[r²SCAN] NaLiSn2Br6 [R3]: lowest optical phonon at the zone centre (negative if imaginary) = 36.02 cm⁻¹, mean electronic relative permittivity = 3.826, long-wavelength refractive index (mean over directions) = 1.956
[HISS+SOC] Au2GeSiS4 [Fmm2], on the lattice of Ag2GeSiS4: calculated smallest direct gap = 2.247 eV
[PBEsol] Cu2O [Fm-3m]: volume = 10.8 Å³ per atom [observed: Cu2O (Pn-3m): volume = 12.97 Å³/atom (diffraction)]
[PET-MAD-S 1.6 (machine-learned potential)] ZnC4H4Se2S2 [C2]: transverse speed of sound in a polycrystal = 2.026 km/s, elastic Debye temperature = 256.2 K
[r²SCAN-L] Mg2CuInS4 [I-42m] (remark: doubtful): hole mass (harmonic mean over directions) = 0.871 m_e
[AM05] Y2NBi [P4/nmm]: volume = 22.8 Å³ per atom
[PBEsol] Ba2ScNbO6 [C2/m], on the lattice of Sr2ScNbO6 (remark: without LO-TO splitting): top optical phonon = 862 cm⁻¹
[PET-OMat-S (machine-learned potential)] NaCuS [P-6m2]: shear modulus (Hill average) = 26.51 GPa, Young's modulus (Hill average) = 67.93 GPa, elastic constant C11 = 139.4 GPa, elastic constant C12 = 65.92 GPa, elastic constant C13 = 9.41 GPa, elastic constant C33 = 69.60 GPa